DFT results

Hf2MoPd (space group No. 123) by LDA => average volume per atom 17 Å^3/atom
Ca5Pd (space group No. 189) by r²SCAN => average volume per atom 34 Å^3/atom
GaTe (space group R-3m), +1.5% uniaxial strain along [11-20] by HSE06+D3(BJ) => average volume per atom 29 Å^3/atom; vs lab value: unstrained GaTe (C2/m): volume 29.94 Å³/atom (diffraction)
GaAl3N2As2 (space group No. 35) by SCAN+rVV10 => average volume per atom 16 Å^3/atom
VMoSb4 (space group No. 8) by PET-OMAD-S (machine-learned potential) => average volume per atom 21 Å^3/atom
MgV2O2F8 (space group No. 12) by rVV10 => average volume per atom 14 Å^3/atom
Ba2N2I (space group No. 15) by r²SCAN => average volume per atom 27 Å^3/atom
TiSnTeSSe2 (space group No. 1) by MACE-MPA-0 (machine-learned potential) => average volume per atom 32 Å^3/atom
KLi2Bi (space group Pmmn) by optB88-vdW => average volume per atom 30 Å^3/atom
Rb2TaSCl5 (space group No. 107) by PET-MAD-S 1.6+D3(BJ) (machine-learned potential) => average volume per atom 27 Å^3/atom
SrTl2O2 (space group No. 166) by PET-OMAD-S+D3(BJ) (machine-learned potential) => average volume per atom 19 Å^3/atom
GeSi7 (space group R3m) by GGA-PBEsol => average volume per atom 20 Å^3/atom
Nb2Al (space group No. 140) by r²SCAN+rVV10 => average volume per atom 17 Å^3/atom
TaMoGe2Si2 (space group No. 38) by TM => average volume per atom 15 Å^3/atom
Zr5Li (space group P4/mmm) by r²SCAN => average volume per atom 22 Å^3/atom
ordered Sn1.5Ge0.5C (space group No. 8) by HSE => average volume per atom 19 Å^3/atom